DFT results

reidite (zirconium(IV) silicate) by HSE -> theoretical largest energy gap near the Fermi level 6.002 eV, theoretical energy gap between occupied and unoccupied states 6.002 eV; vs observed: ZrSiO4 (amorphous): band gap 6.0 eV
NaLi2BiBr6 (R3), neutral Na vacancy, 40-atom cell by HSE -> theoretical largest energy gap near the Fermi level 4.122 eV, theoretical energy gap between occupied and unoccupied states 0.000 eV
rhombohedral ordered Sn<sub>0.2</sub>Ge<sub>0.2</sub>Si<sub>0.6</sub> (R-3m), Bi<sub>Sn</sub>, 1 in 6 by HSE -> theoretical largest energy gap near the Fermi level 0.359 eV, theoretical energy gap between occupied and unoccupied states 0.000 eV
InVO4 (Cmcm), Ir substituting for In, 1 in 6 by HSE -> theoretical largest energy gap near the Fermi level 3.038 eV, theoretical energy gap between occupied and unoccupied states 3.038 eV
m-zirconium(IV) oxide by HSE -> theoretical largest energy gap near the Fermi level 5.292 eV, theoretical energy gap between occupied and unoccupied states 5.292 eV; vs observed: band gap 5.3 eV
rhombohedral Bi<sub>2</sub>CdK<sub>2</sub>Rb<sub>2</sub> (R-3m), Hg<sub>Cd</sub>, 1 in 4 by HSE -> theoretical largest energy gap near the Fermi level 0.865 eV, theoretical energy gap between occupied and unoccupied states 0.865 eV
skippenite (Bi2Se2Te) (R-3m), Br substituting for Se, 1 in 14 by PBEsol+D3(BJ) -> theoretical largest energy gap near the Fermi level 0.734 eV, theoretical energy gap between occupied and unoccupied states 0.000 eV; vs observed: undoped Bi2Se2Te (alloy, R-3m): band gap 0.25 eV (ARPES at 10-80 K)
palmierite-type Ba3Nb2O8 (R-3m), Ge substituting for O (2-fold site), 1 in 32 by r2SCAN+D3(BJ)-ATM (remark: doubtful) -> theoretical largest energy gap near the Fermi level 1.666 eV
monoclinic YBa<sub>2</sub>B<sub>2</sub>O<sub>6</sub>Cl (P2<sub>1</sub>/m) by GW (G₀W₀@HSE06) -> theoretical largest energy gap near the Fermi level 6.529 eV, theoretical energy gap between occupied and unoccupied states 6.529 eV
β-GaS (P63/mmc) by HSE06+D3(BJ) -> theoretical largest energy gap near the Fermi level 2.153 eV, theoretical energy gap between occupied and unoccupied states 2.153 eV; vs observed: band gap 2.53 eV
rhombohedral Bi<sub>2</sub>Se<sub>3</sub> (dibismuth triselenide) (R-3c) by r2SCAN0 -> theoretical largest energy gap near the Fermi level 1.852 eV, theoretical energy gap between occupied and unoccupied states 1.852 eV; vs observed: Bi2Se3 (tetradymite, R-3m): band gap 0.27 eV (298 K)
rhombohedral Al<sub>6</sub>In<sub>2</sub>As<sub>3</sub>Sb<sub>5</sub> (R3m), Si<sub>Sb</sub> (site 5 of 5), 1 in 15 by HSE -> theoretical largest energy gap near the Fermi level 0.773 eV, theoretical energy gap between occupied and unoccupied states 0.000 eV